r²SCAN+rVV10 run on STO (SrTiO₃) (Imma) finished: electron effective mass = 0.64 m_0; vs experiment: SrTiO3 (Pm-3m): electron mass = 1.5 mₑ (a cyclotron mass, at a low temperature, by quantum oscillations, on electron-doped single crystals)
PBEsol run on K2WCl6 (Fm-3m) finished: atomic volume = 25 Å3/atom